Computed values

CdHg2Zn2Te5 in Cm, (010) surface, 4.4 Å film by DFT (LDA) => average nearest-neighbor distance ⟨d$_{NN}$⟩ 2.605 Å, film thickness measured between the outermost atomic centers 3.160 Å, minimum nearest-neighbour distance 2.523 Å
NiPtGeSi in P4mm by DFT-PBE => mean Fermi velocity ⟨v$_F$⟩ 6.434 10⁵ m/s
MnFe2Ni3 in Pmmm, (110) surface, 4.0 Å film by MEAM (force field) => surface energy 1.82 J/m^2
BiSbSeTe$_2$ in R3m by DFT (LDA) => incompressibility 46 GPa
ordered Hf$_{0.25}$Ti$_{0.75}$N in Cmmm by DFT-PBEsol => near-Fermi-level density of states (DOS, window half-width ≈ 0.4 eV) 0.401 states/eV per atom
TiSi in Cmmm, (100) surface, film 7.2 angstroms in thickness by DFT (LDA) (remark: doubtful) => near-Fermi-level density of states (DOS, window half-width ≈ 0.2 eV) 0.692 states/eV per atom
greenockite (CdS), (11$\bar{2}$0) surface, film 6.2 angstroms in thickness by HSE06@PBE => calculated E$_{gap}$ 2.97 eV; vs measured: bulk CdS (P63mc): band gap 2.42 eV
LiGeSiN$_3$ in Cm by DFT (LDA) => V/N 10.2 Å³ per atom
zincblende CdSe in F$\bar{4}$3m, (110) surface, film 12.9 angstroms in thickness by DFT-PBEsol => conduction band minimum below the vacuum level 4.56 eV; vs measured: CdSe (P63mc): electron affinity 4.95 eV (approximate value)
wurtzite InN in P63mc, (11-20) surface, 3.5 Å film by DFT-PBE => conduction band minimum below the vacuum level 4.43 eV; vs measured: InN (P63mc): electron affinity 5.8 eV (approximate)
WZnO$_4$ in P2/c, neutral interstitial F, 24 atoms per supercell by DFT-PBE => net spin magnetization integrated over the cell 1 μ_B, maximum site-projected spin moment 0.630 μ_B
Ru$_3$Cu in Pm$\bar{3}$m by PET-OMat-S (machine-learned potential) => Hill-averaged shear modulus G$_H$ 91.08 GPa, VRH-averaged elastic modulus E 243.2 GPa, highest Γ-point phonon frequency of the simulation cell 211.8 cm⁻¹, ΔE$_{mix}$ vs. Fm$\bar{3}$m Cu and Fm$\bar{3}$m Ru 273.6 meV/atom, Poisson's ratio (Voigt–Reuss–Hill average) 0.335, aggregate compressional wave velocity V$_P$ 5.703 km/s
ordered BeSe$_{0.75}$S$_{0.25}$ in P$\bar{4}$3m by DFT-PBE => density 3.813 g/cm3, average nearest-neighbor distance ⟨d$_{NN}$⟩ 2.178 Å, lattice parameter along the a axis 5.102 Å, Se–neighbour distance averaged over the 4 closest atoms 2.231 Å, S–neighbour distance averaged over the 4 closest atoms 2.147 Å
MgZnO2 in C2/m by DFT-PBE => lattice parameter along the a axis 10.08 Å, unit-cell edge length b 3.039 Å, cell length c 5.251 Å
Al$_2$NiCo in P2$_1$ by DFT-PBEsol => heat of formation -0.54 eV/atom
cubic SrF2 in Fm-3m, Na substituting for Sr, 1 in 8 by DFT-r2SCAN => substitutional energy 7.74 eV
HfPN$_3$ in Amm2, substitutional As on the P site, 1 of 6 replaced by DFT (LDA) (remark: doubtful: it includes the strain energy of another functional's geometry) => substitutional energy 2.58 eV
HfTi2N3 in Immm by RPBE => near-Fermi-level density of states (DOS, window half-width ≈ 0.2 eV) 0.418 states/eV per atom
Mg$_2$SrN$_2$ in P$\bar{3}$m1 by DFT-PBE => lattice parameter along the a axis 3.639 Å, cell length c 6.393 Å, density 3.719 g/cm3, average nearest-neighbor distance ⟨d$_{NN}$⟩ 2.293 Å, minimum nearest-neighbour distance 2.177 Å; vs measured: a = 3.622, c = 6.359 Å
Ga₄TeSeS₂ in P3m1 by HSE06@PBE => calculated largest energy gap near the Fermi level 1.078 eV, calculated electronic gap between occupied and empty levels 1.078 eV
L12 Fe3Ni in Pm-3m by WC => net magnetic moment μ 1.98 μB per atom
γ-GaSe in R3m, two-dimensional structure, 2-layer-thick film by DFT (LDA) => valence band maximum below the vacuum level 5.58 eV; vs measured: GaSe (phase not stated): ionisation energy 5.4 eV
MoSnS$_2$Se$_2$ in P3m1 by rVV10 => near-Fermi-level density of states (DOS, window half-width ≈ 0.4 eV) 0.285 states/eV per atom
Pb$_3$SnO$_4$ in I4mm by rev-vdW-DF2 => electron effective mass 0.32 mₑ